First-principles data

[DFT-PBEsol] LaMnSi2 (Cmcm): unit cell dimension a = 4.107 Å, lattice parameter b = 17.52 Å, lattice constant c = 3.992 Å, D_calc = 5.782 g/cm³, mean nearest-neighbor separation = 2.538 Å, minimum first-shell distance around Mn = 2.342 Å [measured: a = 4.191, b = 17.68, c = 4.073 Å (powder X-ray diffraction, on the paper's own axes)]
[DFT-PBE] LaYCr2O6 (R3), under an applied pressure of 2.5 GPa: calculated minimum vertical band gap = 1.526 eV